Simulation summary

crystal  space group  system  measured  functional  remark  result
RaSnF6  R-3, no. 148  neutral F vacancy (VF), 24-site supercell  -  DFT-HSE06  doubtful: two programs disagree under PBEsol  largest spin moment on one atom 0.159 μB
SrSnO3  Imma  Mo substituting for Sn, 1 in 8  -  LDA+U  doubtful: differences from other cells or methods may come from unequal k-meshes, smearings or other settings  largest spin moment on one atom 1.333 μB
IrBaO$_4$  C2/c, #15  -  -  DFT-HSE06  -  largest spin moment on one atom 0.499 μB
CoBa$_2$B$_2$O$_6$ (010) surface  C2/m, #12  7.9 Å film  -  DFT-PBEsol  not the ground state  largest spin moment on one atom 2.502 μB
CoBaS$_2$O$_8$  C2/m, #12  -  -  PBEsol+SOC  -  largest spin moment on one atom 2.630 μB; largest orbital moment on one atom, in size 0.207 μB
β-trisilicon tetranitride  -  Nb dopant on a Si site (Nb$_\text{Si}$), 4.17% Nb  -  r²SCANh  doubtful: differences from other cells or methods may come from unequal k-meshes, smearings or other settings  largest spin moment on one atom 0.469 μB
FePtTe4  P2/m  -  -  DFT-HSE06  -  largest spin moment on one atom 1.600 μB
IrNaRbF$_6$  P312, #149  -  -  DFT-r2SCAN  -  largest spin moment on one atom 0.610 μB
AgMgCl$_3$  P2$_1$/m, #11  neutral Ag vacancy (V$_\text{Ag}$), 40-atom cell  -  DFT-r2SCAN  -  largest spin moment on one atom 0.090 μB
Al$_2$GaN$_3$  P31m, #157  neutral Al vacancy (V$_\text{Al}$) (site 2 of 2), 36-atom cell  -  DFT-PBEsol  -  largest spin moment on one atom 0.436 μB
MoSmO$_4$Cl  C2/m, #12  -  -  mTASK  -  largest spin moment on one atom 4.904 μB
H$_4$CrO$_2$Cl$_2$  C2/m, #12  F dopant on an O site (F$_\text{O}$), 1 in 6  -  DFT-PBEsol  not the ground state; doubtful: the cell's symmetry or starting geometry may have kept it from a lower structure  largest spin moment on one atom 3.517 μB
NiTa$_2$O$_6$ (nickel tantalate)  P4$_2$/mnm, #136  -  ordered moment 1.93 μB (tri-rutile, for Ni, 2 K, neutron powder diffraction)  EV93  -  largest spin moment on one atom 1.618 μB
Ni$_5$Rh$_4$ (100) surface  I4/mmm, #139  15.5 Å film  -  DFT-HSE06  -  largest spin moment on one atom 1.250 μB
CoAuK$_2$O$_4$  Pm, #6  -  -  r²SCAN+rVV10  -  largest spin moment on one atom 1.622 μB
CuAu-ordered CuAlSe2  P-4m2  Zn substituting for Cu, 1 in 8  -  MS-B86bl  -  largest spin moment on one atom 0.044 μB
Fe$_3$GaCu$_4$S$_8$  C2, #5  -  -  DFT-HSE06  not the ground state  largest spin moment on one atom 3.921 μB
CrBO4  I-4  -  -  DFT-HSE06  -  largest spin moment on one atom 1.010 μB
CuPtF6  R-3  (10-10) surface, 7.2 Å film  -  r²SCAN+rVV10  -  largest spin moment on one atom 0.970 μB
MoNaF$_6$ (001) surface  Fm$\bar{3}$m, #225  8.3 Å film  -  DFT-r2SCAN  -  largest spin moment on one atom 0.845 μB
RuLi$_2$Na$_3$O$_4$  C2, #5  -  -  SCAN+rVV10  -  largest spin moment on one atom 2.231 μB
RbCrCl3  C2/c  (110) surface, 12.0 Å film  -  HSEsol  not the ground state  largest spin moment on one atom 3.604 μB
VAg$_2$BaS$_4$  I222, #23  -  -  DFT-HSE06  -  largest spin moment on one atom 1.066 μB
Sn$_2$FeLiO$_6$  C2/c, #15  -  -  r²SCAN+rVV10  not the ground state  largest spin moment on one atom 4.033 μB